{"formula": "TaTi2C2N", "sg": "P-3m1", "xc": "r²SCAN", "formation energy [eV per atom]": -1.28}
{"formula": "strontiofluorite (strontium fluoride)", "xc": "SCAN", "electron effective mass [electron masses]": 0.52}
{"formula": "magnesite (MgCO3)", "sg": "R-3c", "xc": "PBE+D4", "volume [Å³ per atom]": 9.6, "experiment": "volume 9.32 Å³/atom (diffraction)"}
{"formula": "AuPd2In", "sg": "P-3m1", "case": "on the lattice of AuAg2In", "xc": "GGA-PBEsol", "bulk modulus [GPa]": 84}
{"formula": "bcc vanadium", "xc": "LDA", "bulk modulus [GPa]": 210, "experiment": "bulk modulus 161.9 GPa (isothermal)"}
{"formula": "TiSiC2", "sg": "R3m", "case": "under uniaxial strain of +2% in the [1-100] direction", "xc": "GGA-PBEsol", "lattice constant a [Å]": 3.212, "lattice constant c [Å]": 15.92, "density [g/cm³]": 3.547, "mean distance to the nearest neighbour [Å]": 1.929, "shortest distance from Si to its first shell of neighbours [Å]": 1.900, "longest distance from Si to its first shell of neighbours [Å]": 1.943}
{"formula": "A15 V3As", "sg": "Pm-3n", "xc": "GGA-PBEsol", "shear modulus (Hill average) [GPa]": 116.7, "Young's modulus (Hill average) [GPa]": 296.0, "elastic constant C11 [GPa]": 392.2, "elastic constant C12 [GPa]": 123.3, "elastic constant C44 [GPa]": 106.1, "Poisson's ratio (Hill average)": 0.268}
{"formula": "B2 ScAg", "case": "under uniaxial strain of +2% in the [001] direction", "xc": "PET-OMAD-S (machine-learned potential)", "energy relative to the unstrained cell [meV/atom]": 1.042, "uniaxial stress, positive in tension [GPa]": 0.857}